rock-salt indium nitride by optB88-vdW => V/N 12.9 A^3/atom [experiment: InN (P63mc): volume = 15.39 Å³/atom (diffraction)]
InGa2Al2P5 (Imm2), -2.4% biaxial strain in the (010) plane by revTPSS => calculated energy gap 1.04 eV
MgCdCr4Se8 (#216), spin-unpolarized by rSCAN (remark: doubtful: it includes the strain energy of another functional's geometry) => energy difference ΔE relative to the ferromagnetically initialised solution 1952 meV per Cr atom
InAlS3 (#8) by revPBE+D3(BJ) => calculated minimum vertical band gap 1.835 eV
Ta2O3Se (#156) by optB88-vdW => V/N 14.6 A^3/atom
AgIn4 (#12) by DFT-PBEsol => heat of formation 0.02 eV/atom
TaNbC2 (P4/mmm) by DFT-PBEsol => bulk elastic modulus 334 GPa
delafossite CuInO2 (R-3m), +0.75% biaxial strain in the (0001) plane by DFT (LDA) => calculated minimum vertical band gap 0.509 eV
rock-salt cesium bromide (#225) by DFT-PBEsol => CBM effective mass 0.37 m0
SnCdBi4Te8, ultrathin sheet by PBEsol+D3(BJ) => calculated energy gap 0.17 eV
orthorhombic tridymite (SiO2) (C2221) by DFT-PBEsol (remark: doubtful) => hole effective mass (harmonic mean over directions) 2.424 m0
ZnSnO2 (P4mm) by PBEsol+D3 => CBM effective mass 0.47 m0
NaNbO3 (R3m) by HSE06@PBE => calculated energy gap 4.29 eV [experiment: NaNbO3 (Pbcm): band gap = 3.28 eV (approximate)]
In4NPSb2 (#160) by DFT-PBE => density of states within about 0.2 eV of the Fermi energy 0.203 states/eV per atom
Nb2SSe3 (#156) by GFN1-xTB (tight binding) => frequency of the lowest Γ-point optical mode (negative values denote imaginary frequencies) -37.26 cm-1
CaC2-type barium peroxide, +3% axial strain in the [110] direction by HSE06@PBE => calculated energy gap 3.83 eV
LaTi2TaO8 (#119) by PBEsol+U => calculated minimum vertical band gap 2.831 eV
Ni2FeMo (#123) by PET-OMat-S (machine-learned potential) => bulk elastic modulus 204 GPa
NiGaAl2 (#136) by DFT-PBE => V/N 15.8 A^3/atom
ScVSe2Te2 (#187), under biaxial strain of +2% in the (0001) plane by DFT (LDA) => density of states within about 0.2 eV of the Fermi energy 0.702 states/eV per atom, spin polarization near the Fermi level -22.11 %, maximum site-projected spin moment 0.646 μ_B
TaMoN2 (P-6m2) by SevenNet-0 (machine-learned potential) (remark: doubtful: it relaxed to a cell whose proportions differ from the given one's by over 8%) => G_Hill 93.90 GPa, Hill-averaged Young's modulus 260.4 GPa, C11 475.4 GPa, C12 311.3 GPa, C13 288.2 GPa, C33 780.6 GPa
CaCl2 (Fm-3m) by SevenNet-0 (machine-learned potential) => isotropic aggregate VP 4.644 km s⁻¹, aggregate shear-wave velocity VS 2.084 km s⁻¹, Debye temperature (elastic) 237.2 K
Sr3Ni2WO9 (#164) by PBE+U => maximum site-projected spin moment 1.570 μ_B
Ag2CaSiO4 (#121) by DFT (r2SCAN) => heat of formation -1.99 eV/atom
Ti3Co3GeSi2 (#174) by DFT-PBEsol => unit cell dimension a 6.018 Å, cell parameter along the c axis 3.668 Å, crystal density 6.482 g/cm3, ⟨dNN⟩ 2.396 Å
Ru3Ir2Co (P-3m1) by PET-OMat-S (machine-learned potential) => frequency of the lowest Γ-point optical mode (negative values denote imaginary frequencies) 70.64 cm-1
GaAlO3, ultrathin sheet by DFT-PBEsol (remark: doubtful) => electron affinity (EA) 6.94 eV
SnWO5 (#6) by DFT (r2SCAN) (remark: doubtful) => CBM effective mass 0.51 m0
alpha′-CoFe by DFT (r2SCAN) => magnetization M 2.44 μB per atom [experiment: saturation moment per atom = 2.4 μB (nearly complete atomic order)]
cadmium iodide, ultrathin sheet, biaxial strain ε∥ = +2.25% by WC => frequency of the lowest Γ-point optical mode (negative values denote imaginary frequencies) 54.08 cm-1
B2 ruthenium aluminide (#221) by DFT-PBE => V/N 13.6 A^3/atom [experiment: volume = 13.39 Å³/atom (diffraction)]
BiRuO3 (#160) by TPSS => density of states within about 0.2 eV of the Fermi energy 0.598 states/eV per atom